We ran r2SCANh on Mg2HgSe3 (Cc) and found that its volume is 27 Å³ per atom.
We ran r2SCAN+rVV10 on rhombohedral Al<sub>8</sub>BC<sub>5</sub> (R-3m, No. 166) and found that its volume is 12 Å³ per atom.
When triclinic La<sub>2</sub>FeO<sub>6</sub> (lanthanum iron oxide) (P-1, No. 2) is calculated with r²SCAN, the volume is 15 Å³ per atom.
When ScMoGe (P-62m) is calculated with r²SCAN, the volume is 17 Å³ per atom.
When Mg2ZrIr3 (Cmmm) is calculated with r²SCAN, the volume is 16 Å³ per atom.
We ran r²SCAN on orthorhombic Sr<sub>3</sub>P<sub>4</sub> (strontium phosphide) (Fdd2, No. 43) and found that its volume is 26 Å³ per atom. Experimentally, it has a volume of 25.90 Å³/atom (diffraction).
When hexagonal Hf<sub>2</sub>Fe<sub>3</sub>Si (hafnium iron silicide) (P6<sub>3</sub>/mmc, No. 194) is calculated with r²SCAN, the volume is 14 Å³ per atom.
When orthorhombic SrCd<sub>2</sub>O<sub>3</sub> (strontium cadmium oxide) (Cmcm, No. 63) is calculated with r²SCAN, the volume is 17 Å³ per atom.